First-principles data

Q: What does PET-MAD-S 1.6+D3(BJ) (machine-learned potential) give for tetragonal carbon dioxide (P4<sub>2</sub>/mnm, tetragonal) (at a pressure of 4 GPa) (remark: without LO-TO splitting)?
A: The highest phonon wavenumber at q = 0 (without LO–TO splitting) is 2309 cm^-1.
As measured, CO2 (alpha-CO2 (cubic), Pa-3) has a highest zone-centre phonon of 2344 cm⁻¹ (film, 65 K, infrared transmission spectroscopy).

Q: What does HSE06 give for chalcopyrite lithium aluminum telluride?
A: The E<sub>form</sub> is -0.86 eV per atom.

Q: What does r2SCAN give for tetragonal Bi<sub>3</sub>GaHf<sub>2</sub> (P-4m2, tetragonal) ((001) biaxial strain, ε = -1.5%)?
A: The electronic density of states near the Fermi level (within about 0.2 eV) is 0.396 states/eV per atom, the energy difference ΔE with respect to the unstrained lattice is 6.380 meV per atom and the mean in-plane stress (negative in compression) is -2.826 GPa.

Task: estimate the TPSS result for BaFeRhP2 (I-4m2).
Answer: calculated E<sub>gap</sub> 0.00 eV